Au3Ag4 (Immm), (010) surface, 4.1 Å film by HSE12s (remark: doubtful) -> near-Fermi-level density of states (DOS, window half-width ≈ 0.2 eV) 0.295 states/eV per atom
As2Se3, 2D sheet by LDA -> E_vac − E_VBM 5.36 eV
monoclinic Au2Pd5Zn2 (No. 12), (001) face, 11.3 Å thick film by r2SCAN+SOC -> near-Fermi-level density of states (DOS, window half-width ≈ 0.2 eV) 0.541 states/eV per atom
Cu2CdSiTe4 (Aem2) by HSE06 -> theoretical band gap 0.00 eV
rhombohedral BrHIY (No. 160), 2D sheet, 1L by HSEsol -> theoretical smallest direct gap 4.372 eV
cubic CoCr7 (No. 229), well-separated dopants by PBEsol (remark: doubtful: the cells may be in different spin or electronic states, so their differences needn't come from the stated change) -> defect–defect interaction energy (negative if attractive) -0.428 eV
tetragonal Cu2I4Zn (No. 121) by HSE06 -> theoretical largest energy gap near the Fermi level 3.099 eV, theoretical E_gap (HOMO-LUMO) 3.099 eV; vs observed: Cu2I4Zn (I-42m): band gap = 3.1 eV (film, optical absorption)
tetragonal Au2InZr3 (No. 123), (101) face, 12.0 Å thick film by r2SCAN -> work function φ 3.87 eV
orthorhombic BiPd3 (No. 51) by rMS-RPBEl -> near-Fermi-level density of states (DOS, window half-width ≈ 0.4 eV) 0.543 states/eV per atom
monoclinic Sb2TaZr5 (No. 15), neutral antisite Sb on the Ta sublattice, 32-atom simulation cell, with respect to the elemental phases by PBEsol -> E_f -2.07 eV
BaInTaO5 (C2/c), neutral Ba vacancy, 32-atom cell, from the pure elements by PET-OMat-S (machine-learned potential) -> E_f 8.89 eV
monoclinic Ca4LaSTe7Y3 (No. 8), well-separated dopants by PET-OMAD-S (machine-learned potential) -> defect–defect interaction energy (negative if attractive) 0.155 eV
tetragonal AgAlHg2S4 (No. 121), Ag-site Cd, 1/5 substitution by BLYP -> theoretical largest energy gap near the Fermi level 0.353 eV, theoretical E_gap (HOMO-LUMO) 0.000 eV
rhombohedral IrO12Sc6 (No. 148) by r2SCAN (remark: doubtful) -> electron band mass 2.90 m0
triclinic Al6As4GaP3 (No. 2), neutral antisite Ga on the As sublattice (next to 4 Al and 2 Ga), 28-atom supercell by v2-sregTM -> near-Fermi-level density of states (DOS, window half-width ≈ 0.4 eV) 0.290 states/eV per atom
monoclinic As2CsInMg (No. 12) by PBEsol -> volume 31.7 Å³ per atom